Simulation summary

aluminum antimonide (AlSb) (space group F-43m), +1% biaxial strain in the (001) plane
functional: PW91
remark: doubtful: the result may have an error that comes from the set-up or the analysis
electron effective mass m*: 0.33 m₀
experiment: unstrained AlSb (zincblende, F-43m): electron mass 0.4 m_e

pyrophanite (manganese titanate) (space group R-3), +1% uniaxial strain along [0001]
functional: SCAN
total magnetic moment per atom: 0.00 μB/atom

HfP2S6 (space group Fdd2)
functional: PBEsol
atomic volume: 27.2 Å3/atom

ordered Nb0.5Ta0.5Si0.5Ge0.5 (space group Pmm2), at 10 GPa
functional: AM05
DOS within ~0.2 eV of E_F: 0.353 states/eV per atom

GaAlAsSb (space group P3m1), +2% biaxial strain in the (0001) plane
functional: PBEsol
strain perpendicular to the (0001) plane: -0.871 %

zinc chloride (ZnCl2) (space group R-3m)
functional: rVV10
atomic volume: 21.6 Å3/atom
experiment: ZnCl2 (P21/c): volume 25.10 Å³/atom (diffraction)

PbCl2, sheet, +1.5% biaxial strain in its plane
functional: WC
remark: without LO-TO splitting
highest-frequency Γ mode without LO–TO splitting: 178 cm^-1

CsLiO (space group P6_3/mmc)
functional: PBE
electron effective mass m*: 0.51 m₀

W2Se3Te, sheet, +1% biaxial strain in its plane
functional: r²SCAN+rVV10
remark: doubtful
VBM depth below vacuum: 5.46 eV

FeSb3 (space group Im-3)
functional: SevenNet-0 (machine-learned potential)
atomic volume: 23.9 Å3/atom

wurtzite zinc oxide, at 2 GPa
functional: PET-OMAD-S (machine-learned potential)
atomic volume: 11.7 Å3/atom
experiment: ZnO (P63mc) at ambient pressure: volume 11.80 Å³/atom (diffraction)

zirconium disulfide (ZrS2) (space group P2_1/c), +1.6% biaxial strain in the (010) plane, other dimensions held
functional: GFN1-xTB (tight binding)
remark: doubtful
electron effective mass m*: 3.74 m₀

HfTa2NbN4 (space group P-6m2), P-6m2 order with 40% unlike pairs
functional: PBEsol
crystal density: 13.45 g cm⁻³
average nearest-neighbor distance ⟨d_NN⟩: 2.195 Å

HfSSe, two-dimensional crystal, +1.6% uniaxial strain along a shortest lattice vector
functional: PBE
VBM depth below vacuum: 5.92 eV

ordered In0.75Ga0.25Te0.5Se0.5 (space group P3m1)
functional: PBE+D3(BJ)
remark: doubtful: the gap is so narrow that the bands may be inverted
hole eff. mass (directional harmonic avg.): 0.079 m₀

ordered Cd0.4Zn0.6S0.8Se0.2 (space group R3m)
functional: WC
hole eff. mass (directional harmonic avg.): 0.322 m₀